Simulation summary

Task: estimate the r2SCAN result for Y6Si3N10 in R-3c.
Answer: V/N 15.1 A^3/atom

Task: estimate the r2SCAN result for LaRuSi in P4/nmm.
Answer: V/N 21.6 A^3/atom
As measured, it has a volume of 20.92 Å³/atom (diffraction).

Q: What does r2SCAN give for TiW2O6 in Pbcn?
A: The V/N is 10.7 A^3/atom.

Q: What does r2SCAN give for WN in P6_3mc?
A: The V/N is 10.1 A^3/atom.
In experiments on WN (P-6m2), the volume is 10.23 Å³/atom (diffraction).

Task: estimate the r²SCAN+rVV10 result for BaPd3O7 in R-3.
Answer: V/N 14.9 A^3/atom

Q: What does r2SCAN give for WOs3 in P6_3/mmc?
A: The V/N is 14.4 A^3/atom.

Q: What does r²SCAN+rVV10 give for BaB2O4 in P2_1/c?
A: The V/N is 11.7 A^3/atom.
When BaB2O4 (R3c) is measured, the volume is 13.75 Å³/atom (98 K, diffraction).

Task: estimate the HSE06 result for Ag2InGaO4 in P-3m1.
Answer: V/N 13.4 A^3/atom

Task: estimate the r²SCAN+rVV10 result for BiNi5S4 in P4/mmm.
Answer: V/N 14.4 A^3/atom

Task: estimate the r2SCAN result for LiMgBN2 in I-4m2.
Answer: V/N 12.6 A^3/atom

Q: What does r2SCAN give for V3OsBe8 in P3m1?
A: The V/N is 9.5 A^3/atom.

Task: estimate the r²SCAN+rVV10 result for Ge31MoTe8Se24 in Cm.
Answer: V/N 24.2 A^3/atom